Calculated properties

r2SCAN meta-GGA predicts that monoclinic InGaS3 (C2/m) (+1% equibiaxial strain in (001)) has a strain energy of 1.701 meV atom⁻¹ and a direction-averaged in-plane stress σip (positive for tension) of 1.316 GPa. DFT (PBEsol) gives stannite-type Cu2HgSiTe4 (-2.4% equibiaxial strain in (001)) (remark: without LO-TO splitting) a highest optical phonon frequency at Γ of 361 cm⁻¹. DFT-LDA predicts that a sheet of ZrSSe (remark: without LO-TO splitting) has a highest optical phonon frequency at Γ of 324 cm⁻¹. DFT (PBE) gives ScCu2InO4 (P-3m1) (-2% biaxial strain in the (0001) plane) a strain energy of 7.337 meV atom⁻¹ and a direction-averaged in-plane stress σip (positive for tension) of -4.176 GPa. CHGNet 0.3.0 (machine-learned potential) gives orthorhombic CoNbO4 (Cmmm) (external pressure of 10 GPa) a mean atomic volume of 10.2 Å³/atom. Experiment gives CoNbO4 (C2/m) at ambient pressure a volume of 11.76 Å³/atom (diffraction). PBE+U gives orthorhombic Pb3V2O7 (Ccce) an E_form of -1.96 eV/atom. SevenNet-0 (machine-learned potential) predicts that anatase-type ZrO2 (I41/amd) (remark: without LO-TO splitting) has a highest optical phonon frequency at Γ of 583 cm⁻¹. Experiment gives ZrO2 (monoclinic, P21/c) a highest zone-centre phonon of 757 cm⁻¹ (highest Raman-active mode, Raman spectroscopy). DFT (PBEsol) gives LaAl2 (P6/mmm) a frequency of the lowest Γ-point optical mode (negative values denote imaginary frequencies) of 147.5 cm⁻¹. PW91 predicts that rhombohedral GeTiN2 (R-3m) has a calculated E_gap of 0.00 eV. SevenNet-0 (machine-learned potential) predicts that tetragonal ordered Hf0.5Zr0.5N (P4/nmm) (-2% equibiaxial strain in (001)) has a strain energy of 13.10 meV atom⁻¹ and a direction-averaged in-plane stress σip (positive for tension) of -8.910 GPa. MACE-MPA-0 (machine-learned potential) predicts that tetragonal CsRbSnI6 (P42/mmc) (remark: doubtful) has an energy relative to the F-43m ordering of -0.127 meV atom⁻¹. PET-MAD-S 1.6 (machine-learned potential) predicts that C15 CaPd2 (Fd-3m) has a Hill shear modulus of 34.29 GPa, a modulus of elasticity (Hill average) of 92.35 GPa, a C11 of 130.5 GPa, a C12 of 85.26 GPa, a C44 of 45.32 GPa and a Hill-averaged Poisson ratio of 0.347. PW91 predicts that a sheet of SnCrTe3 (lattice parameters set to GeCrTe3 values) has a net magnetization of 0.59 μ_B/atom. r2SCAN meta-GGA gives rhombohedral ordered AlP0.4As0.6 (R3m) a mean atomic volume of 21.9 Å³/atom. HSE06@PBE gives trigonal ordered Cd0.5Zn0.5Se (P3m1) (applied [1-100]–[0001] shear of +3%) a calculated minimum direct band gap of 1.596 eV. In experiments on unstrained Cd0.5Zn0.5Se (alloy, F-43m), the band gap is 2.1 eV (experimental value quoted from Adachi's 2009 compilation). PET-MAD-S 1.6 (machine-learned potential) predicts that trigonal SrAl2Si2 (P-3m1) has a mean atomic volume of 22.7 Å³/atom. vdW-DF-C09 predicts that rhombohedral CrPC (R-3m) (external pressure of 2 GPa) has a mean atomic volume of 10.5 Å³/atom. DFT (PBE) gives rhombohedral Pd4Ni3Cu6Ga (R3) an E_form of -0.08 eV/atom. DFT (PBE) gives orthorhombic BaSrRu2O6 (Amm2) (uniaxially strained by +1.5% along [100], zero transverse strain) (remark: doubtful) a net magnetization of 0.10 μ_B/atom. DFT (PBE) predicts that trigonal InFe2GaO6 (P-3m1) (-0.75% equibiaxial strain in (10-10)) has a maximum site-projected spin moment of 2.362 Bohr magnetons and a direction-averaged in-plane stress σip (positive for tension) of 1.927 GPa. LDA (VWN) predicts that a sheet of ordered ZrS1.5Se0.5 (+1.6% in-plane biaxial strain) (remark: doubtful) has a me* of 4.20 m0. DFT (PBE) gives rhombohedral SbFeNi2O6 (R3) (-2% equibiaxial strain in (0001)) (remark: doubtful) an average DOS within approximately ±0.2 eV of the Fermi level of 0.257 states/eV per atom, a spin polarisation of the electronic states near the Fermi level of -98.85 % and a strain energy of 8.603 meV atom⁻¹. MACE-MPA-0 (machine-learned potential) predicts that hexagonal TiCu (P63/mmc) (remark: without LO-TO splitting) has a highest optical phonon frequency at Γ of 276 cm⁻¹. RPBE predicts that a sheet of HgGeTe2 (+2.4% biaxial strain in its plane) has a calculated E_gap of 0.59 eV. PET-OMAD-S (machine-learned potential) predicts that rhombohedral SnPbSi6 (R3m) has a C44 of 29.97 GPa. DFT (PBE) gives Cu3Au-type Pt3In an average DOS within approximately ±0.2 eV of the Fermi level of 0.765 states/eV per atom and an average band velocity magnitude at EF of 3.807 10⁵ m/s. HSE06@PBE predicts that Y2AsPS8 (I-4m2) has a calculated E_gap of 1.24 eV. DFT (PBE) gives monoclinic ordered Si2.5Ge0.5N4 (Pm) (-1.5% equibiaxial strain in (001)) a calculated minimum direct band gap of 4.144 eV. PBE0@PBE predicts that monoclinic Mg3Zn3S4Se2 (Cm) has a calculated minimum direct band gap of 3.328 eV. DFT (PBEsol) gives LiHfZr2 (Pmm2) (at 1.5 GPa) a distance from Hf to its farthest first-shell neighbor of 3.190 Å and a change in cell volume of -2.029 %. DFT (PBEsol) predicts that trigonal ordered Mg0.375Zn0.625O (P3m1) has a mean atomic volume of 11.9 Å³/atom. DFT-LDA predicts that monoclinic Sn2Pb6Se5Te3 (Pm) (remark: doubtful: it includes the strain energy of another functional's geometry) has an E_form of -0.37 eV/atom.